Computed values

1. (H3O)UVO6 (No. 14): r2SCAN+rVV10 EFG Vzz (U) 89.7 ×10²¹ V/m², quadrupole asymmetry parameter for uranium 0.41, EFG Vzz (V) 1.07 ×10²¹ V/m², quadrupole asymmetry parameter for vanadium 0.52, V NQCC (absolute value) 1.35 MHz, highest pure quadrupole resonance frequency of vanadium 0.281 MHz
2. NaHoSe2 (R-3m): r2SCAN+rVV10 EFG Vzz (Na) -0.107 ×10²¹ V/m², quadrupole asymmetry parameter for sodium 0.00, Na NQCC (absolute value) 0.269 MHz, highest pure quadrupole resonance frequency of sodium 0.135 MHz, EFG Vzz (Se) -0.009 ×10²¹ V/m², quadrupole asymmetry parameter for selenium 0.00
3. ScTi3Ir4 (No. 123): DFT-r2SCAN EFG Vzz (Sc) -0.83 ×10²¹ V/m², quadrupole asymmetry parameter for scandium 0.00, Sc NQCC (absolute value) 4.44 MHz, highest pure quadrupole resonance frequency of scandium 0.951 MHz
4. Co3Ni3Rh2 (No. 59): DFT-r2SCAN EFG Vzz (Rh) -1.21 ×10²¹ V/m², quadrupole asymmetry parameter for rhodium 0.76
5. MgCuAs (No. 186): DFT-r2SCAN EFG Vzz (Mg) 0.58 ×10²¹ V/m², quadrupole asymmetry parameter for magnesium 0.00, Mg NQCC (absolute value) 2.79 MHz, highest pure quadrupole resonance frequency of magnesium 0.838 MHz, EFG Vzz (Cu) 0.053 ×10²¹ V/m², quadrupole asymmetry parameter for copper 0.00
6. C8H5MnO3 (No. 14): r2SCAN+rVV10 EFG Vzz (Mn) 7.39 ×10²¹ V/m², quadrupole asymmetry parameter for manganese 0.03, Mn NQCC (absolute value) 59.0 MHz, highest pure quadrupole resonance frequency of manganese 17.7 MHz
7. Sc2MnSi (No. 38): DFT-r2SCAN EFG Vzz (Mn) 4.24 ×10²¹ V/m², quadrupole asymmetry parameter for manganese 0.09, Mn NQCC (absolute value) 33.8 MHz, highest pure quadrupole resonance frequency of manganese 10.1 MHz, EFG Vzz (Si) 3.77 ×10²¹ V/m², quadrupole asymmetry parameter for silicon 0.32
8. CaY4Mg5 (No. 123): DFT-r2SCAN EFG Vzz (Ca) -1.19 ×10²¹ V/m², quadrupole asymmetry parameter for calcium 0.00, Ca NQCC (absolute value) 1.17 MHz, highest pure quadrupole resonance frequency of calcium 0.251 MHz
9. Ba2Ag3In4Sn (No. 115): DFT-r2SCAN EFG Vzz (Ba) -3.91 ×10²¹ V/m², quadrupole asymmetry parameter for barium 0.86, Ba NQCC (absolute value) 22.3 MHz, highest pure quadrupole resonance frequency of barium 12.4 MHz, EFG Vzz (Sn) -9.98 ×10²¹ V/m², quadrupole asymmetry parameter for tin 0.00
10. Ti3Ni4 (No. 148): DFT-r2SCAN EFG Vzz (Ti) -1.25 ×10²¹ V/m², quadrupole asymmetry parameter for titanium 0.11, Ti NQCC (absolute value) 7.48 MHz, highest pure quadrupole resonance frequency of titanium 1.60 MHz
11. Na2NiInO4 (No. 10): r2SCAN+U EFG Vzz (Ni) 3.89 ×10²¹ V/m², quadrupole asymmetry parameter for nickel 0.42, Ni NQCC (absolute value) 15.2 MHz, highest pure quadrupole resonance frequency of nickel 7.84 MHz, EFG Vzz (In) -8.85 ×10²¹ V/m², quadrupole asymmetry parameter for indium 0.58
12. HfTiMnFe (P4mm): DFT-r2SCAN EFG Vzz (Hf) -4.94 ×10²¹ V/m², quadrupole asymmetry parameter for hafnium 0.00, Hf NQCC (absolute value) 403 MHz, highest pure quadrupole resonance frequency of hafnium 86.3 MHz, EFG Vzz (Ti) 0.52 ×10²¹ V/m², quadrupole asymmetry parameter for titanium 0.00
13. gamma-Li3VO4: DFT-r2SCAN EFG Vzz (V) 0.51 ×10²¹ V/m², quadrupole asymmetry parameter for vanadium 0.80, V NQCC (absolute value) 0.637 MHz, highest pure quadrupole resonance frequency of vanadium 0.127 MHz; vs measured: Li3VO4 (Pmn21): quadrupole coupling = 1.44 MHz (for V, for ⁵¹V, at room temperature, by nuclear magnetic resonance, on a single crystal)
14. Ca2SiS4 (P21/m): DFT-r2SCAN EFG Vzz (Si) -0.40 ×10²¹ V/m², quadrupole asymmetry parameter for silicon 0.73
15. CuAlIBr3 (P1): r2SCAN+rVV10 EFG Vzz (Cu) 0.69 ×10²¹ V/m², quadrupole asymmetry parameter for copper 0.66, Cu NQCC (absolute value) 3.67 MHz, highest pure quadrupole resonance frequency of copper 1.96 MHz, EFG Vzz (Al) 0.186 ×10²¹ V/m², quadrupole asymmetry parameter for aluminum 0.34
16. ReBe2 (No. 194): DFT-r2SCAN EFG Vzz (Re) -3.37 ×10²¹ V/m², quadrupole asymmetry parameter for rhenium 0.00, Re NQCC (absolute value) 158 MHz, highest pure quadrupole resonance frequency of rhenium 47.4 MHz
17. TiTa2Te6 (No. 12): r2SCAN+rVV10 EFG Vzz (Ti) -3.61 ×10²¹ V/m², quadrupole asymmetry parameter for titanium 0.43, Ti NQCC (absolute value) 21.5 MHz, highest pure quadrupole resonance frequency of titanium 4.53 MHz, EFG Vzz (Ta) -17.7 ×10²¹ V/m², quadrupole asymmetry parameter for tantalum 0.36
18. C2H4N3O4PZn (Pca21): r2SCAN+rVV10 EFG Vzz (Zn) -3.09 ×10²¹ V/m², quadrupole asymmetry parameter for zinc 0.53, Zn NQCC (absolute value) 9.12 MHz, highest pure quadrupole resonance frequency of zinc 2.61 MHz, EFG Vzz (P) 2.40 ×10²¹ V/m², quadrupole asymmetry parameter for phosphorus 0.76
19. FeCoGa2 (No. 123): DFT-r2SCAN EFG Vzz (Fe) -1.07 ×10²¹ V/m², quadrupole asymmetry parameter for iron 0.00, EFG Vzz (Co) 3.81 ×10²¹ V/m², quadrupole asymmetry parameter for cobalt 0.00, Co NQCC (absolute value) 38.7 MHz, highest pure quadrupole resonance frequency of cobalt 8.30 MHz
20. Mg3GaBi2 (C2/m): r2SCAN+rVV10 EFG Vzz (Ga) -6.95 ×10²¹ V/m², quadrupole asymmetry parameter for gallium 0.35, Ga NQCC (absolute value) 28.7 MHz, highest pure quadrupole resonance frequency of gallium 14.6 MHz, EFG Vzz (Bi) 10.3 ×10²¹ V/m², quadrupole asymmetry parameter for bismuth 0.90
21. LiPrHf2N4 (No. 63): DFT-r2SCAN EFG Vzz (Li) 0.036 ×10²¹ V/m², quadrupole asymmetry parameter for lithium 0.86, Li NQCC (absolute value) 0.035 MHz, highest pure quadrupole resonance frequency of lithium 0.020 MHz, EFG Vzz (Hf) -10.1 ×10²¹ V/m², quadrupole asymmetry parameter for hafnium 0.81
22. LaFe2SnO6 (No. 1): r2SCAN+U EFG Vzz (La) 15.6 ×10²¹ V/m², quadrupole asymmetry parameter for lanthanum 0.30, La NQCC (absolute value) 77.6 MHz, highest pure quadrupole resonance frequency of lanthanum 16.5 MHz, EFG Vzz (Sn) 3.95 ×10²¹ V/m², quadrupole asymmetry parameter for tin 0.17
23. Zr2MnOs3 (No. 166): DFT-r2SCAN EFG Vzz (Zr) 0.46 ×10²¹ V/m², quadrupole asymmetry parameter for zirconium 0.00, Zr NQCC (absolute value) 1.95 MHz, highest pure quadrupole resonance frequency of zirconium 0.586 MHz, EFG Vzz (Mn) -4.74 ×10²¹ V/m², quadrupole asymmetry parameter for manganese 0.00
24. CsLaSiO4 (P21/m): DFT-r2SCAN EFG Vzz (Cs) 7.14 ×10²¹ V/m², quadrupole asymmetry parameter for cesium 0.02, Cs NQCC (absolute value) 0.592 MHz, highest pure quadrupole resonance frequency of cesium 0.127 MHz, EFG Vzz (La) 11.1 ×10²¹ V/m², quadrupole asymmetry parameter for lanthanum 0.95